DFT results

| Formula | Symmetry | Case | expt. | Theory | Result |
|---|---|---|---|---|---|
| AlAsO4 | I-4, No. 82 | -3% uniaxial deformation along [001], cell otherwise fixed | - | PBE+D3 | computed electronic band gap 4.61 eV |
| L21 Co2ZnGe | - | - | - | PBEsol | mean atomic volume 11.3 Å^3/atom |
| MgSiO3 | C2/m, No. 12 | uniaxially strained by +1.5% along [010] | unstrained MgSiO3 (Pbca): volume 10.42 Å³/atom (diffraction) | PBE | mean atomic volume 10.4 Å^3/atom |
| marshite (CuI) | - | under biaxial strain of -2.25% in the (111) plane | unstrained CuI (zincblende, F-43m): band gap 3.12 eV (direct, T up to about 10 K) | PBEsol+D3 | computed Eg (direct) 1.637 eV |